Calculated properties

Formula  Space group  Case  Functional  Result  lab value
I1 La1 S4 Ti2  P4/mmm, #123  -  DFT (PBE)  bulk modulus 56 GPa  -
Co1 Ni1 O4 Pd2  P2/m, #10  -  DFT-LDA  density of states within about 0.2 eV of the Fermi level 0.619 states/eV per atom; spin polarisation near the Fermi level 22.78 %; largest spin moment on one atom 0.319 μB  -
Al1 In3 P3 Sb1  R3m, #160  -  MS2  hole mass (harmonic mean over directions) 0.203 m_e  -
fcc copper  -  ε_[111] = +0.8%, uniaxial  revTPSS  volume 11.4 Å³ per atom  unstrained Cu (Fm-3m): volume 11.81 Å³/atom (diffraction)